First-principles data

r2SCAN+rVV10 predicts that CuAgNiCo (#25) has a magnetic moment per atom of 0.60 μ_B/atom. r²SCAN predicts that Rh12Mn2MoCr (#139) has a near-Fermi-level density of states (DOS, window half-width ≈ 0.4 eV) of 0.969 states/eV per atom, a spin polarization ratio near the Fermi energy of 25.81 % and a max. atomic spin moment m_s of 3.824 μ_B. r2SCAN+SOC predicts that Li2Tl2SiS6 (Cc) has an average volume per atom of 22.8 Å³ per atom. rev-vdW-DF2 predicts that ZrSHCl (#160) has an elastic stiffness constant C33 of 47.24 GPa, an elastic stiffness constant C44 of 10.76 GPa and a Poisson's ratio from the Hill-averaged bulk and shear moduli of 0.248. vdW-DF3-opt2 gives HgKCl3 (#221) (remark: without LO-TO splitting) a top zone-centre optical mode of 243 cm^-1. LDA predicts that Ru2Co11NiZn2 (I4/mmm) (+2% biaxial strain in the (001) plane) has a near-Fermi-level density of states (DOS, window half-width ≈ 0.4 eV) of 1.665 states/eV per atom, a spin polarization ratio near the Fermi energy of -21.37 % and a max. atomic spin moment m_s of 1.350 μ_B. optB88-vdW gives V3WP4 (#6) a near-Fermi-level density of states (DOS, window half-width ≈ 0.2 eV) of 0.480 states/eV per atom. GGA-PBEsol gives BiYO2Se (#63) (+1.2% equibiaxial strain in (100)) an average volume per atom of 17.9 Å³ per atom. TASK predicts that half-Heusler TiPtGe (F-43m) (+0.75% uniaxial strain along [110]) has a theoretical band-gap energy of 1.16 eV. PBEsol+DMFT predicts that B11 TiAu (P4/nmm) (-3% biaxial strain in the (110) plane) has a max. long-lived d moment (PM state) of 0.126 μ_B, a largest instantaneous d-electron local moment of 1.657 μ_B and a ratio of the quasiparticle effective mass to the band mass of 1.146. HSE gives CoGaF6 (#148) (ε_[0001] = -1.5%, uniaxial) a magnetic moment per atom of 0.50 μ_B/atom. MACE-MPA-0 (machine-learned potential) predicts that AlCd2Ba (#63) has an average volume per atom of 27.9 Å³ per atom. SOGGA gives AgCuAs2N4 (#82) a near-Fermi-level density of states (DOS, window half-width ≈ 0.2 eV) of 0.295 states/eV per atom. r²SCAN gives W12MoNb2Ta (#69) (pressure: 16 GPa) an a of 6.270 Å, a b of 8.886 Å, a lattice constant c of 17.71 Å, a density ρ of 17.97 g/cc, a mean nearest-neighbour (NN) spacing of 2.700 Å and a shortest Ta nearest-neighbour distance of 2.718 Å. r²SCAN predicts that WV3C4 (#123) has a density ρ of 8.542 g/cc, a mean nearest-neighbour (NN) spacing of 2.052 Å, an a of 2.987 Å, a lattice constant c of 8.379 Å and an average W-site bond length (6 nearest neighbors) of 2.123 Å. HSE gives molybdenum tetrabromide (#12) (+1.6% strain along the [001] axis, no transverse cell relaxation) a max. atomic spin moment m_s of 0.963 μ_B. MACE-MPA-0 (machine-learned potential) predicts that CrZrGe (#139) (remark: not the ground state) has a bulk modulus of 119 GPa. PBE0 predicts that ordered Zr0.5Ti0.5O2 (#47) (ε_[010] = -2.4%, uniaxial) has a theoretical band-gap energy of 4.20 eV. Experiment gives unstrained Zr0.5Ti0.5O2 (alloy, Pbcn) a band gap of 3.65 eV (diffuse reflectance at room temperature). GGA-PBEsol predicts that Ga3Co4V (#63) (pressure: 2.5 GPa) has an average volume per atom of 11.3 Å³ per atom. GGA-PBEsol gives ScSrBa2O6 (#225) (pressure: 8 GPa) an average volume per atom of 15.1 Å³ per atom. MACE-MPA-0 (machine-learned potential) gives NiNb2O6 (P42/mnm) an average volume per atom of 11.8 Å³ per atom. Experiment gives NiNb2O6 (Pbcn) a volume of 11.09 Å³/atom (diffraction). GGA-PBEsol gives W2ZnLa2Sr2O12 (#148) (remark: doubtful) a hole effective mass m_h* harmonically averaged over directions of 1.680 m0. MACE-MPA-0 (machine-learned potential) gives AlMnNb (#194) a formation energy per atom of -0.18 eV/atom. GGA-PBEsol gives Al2RuIr2MnZr2 (#115) a magnetic moment per atom of 0.11 μ_B/atom.